Computed values

crystal & symmetry & system & theory & remark & result & observed \\
\hline
ScYGaN$_{3}$ & No. 156 & on the lattice of ScInGaN3 & DFT (LDA) & - & calculated direct gap E$_{g}$,dir 1.590 eV & - \\
half-Heusler HfPtGe & - & - & AM05 & doubtful: it includes the strain energy of another functional's geometry & formation energy -1.0 eV atom⁻¹ & - \\
rock-salt CaO & Fm-3m & +3.6% biaxial strain in the (001) plane, other dimensions held & DFT-PBEsol & - & electron effective mass m* 0.57 mₑ & unstrained CaO (phase not stated): electron mass 0.5 m_e (700 K, Hall mobility) \\
B$_{2}$AsN & No. 115 & - & DFT (LDA) & - & bulk modulus 217 GPa & - \\
rutile zinc(II) fluoride & No. 136 & at 9 GPa & DFT (LDA) & - & cell volume per atom 11 A^3/atom & ZnF2 (P42/mnm) at ambient pressure: volume 11.55 Å³/atom (diffraction) \\
PtGa & P213 & - & PET-OMAD-S (machine-learned potential) & - & cell volume per atom 15 A^3/atom & - \\
YGa$_{2}$ & No. 191 & at 2 GPa & DFT-PBE & - & DOS near E$_{F}$ (about ±0.2 eV) 0.447 states/eV per atom; average electron speed at the Fermi level 6.086 10⁵ m/s & - \\
IrRhCu6 & P-6m2 & - & MACE-MPA-0 (machine-learned potential) & without LO-TO splitting & ω$_{max}$(Γ) 232 cm^-1 & - \\
MgAl & Fd-3m & on the lattice of LiAl & DFT-PBEsol & - & lowest zone-center optical phonon frequency (negative if imaginary) 243.6 cm^-1 & - \\
CoAgAl$_{3}$ & No. 156 & - & DFT-PBE & - & formation energy -0.3 eV atom⁻¹ & - \\
Be$_{2}$AlRh$_{3}$ & No. 164 & - & DFT (LDA) & - & formation energy -0.8 eV atom⁻¹ & - \\
magnesium monoxide & - & - & PBE+D3(BJ) & - & directional harmonic mean hole mass ⟨1/m$_{h}$*⟩⁻¹ 0.860 mₑ & - \\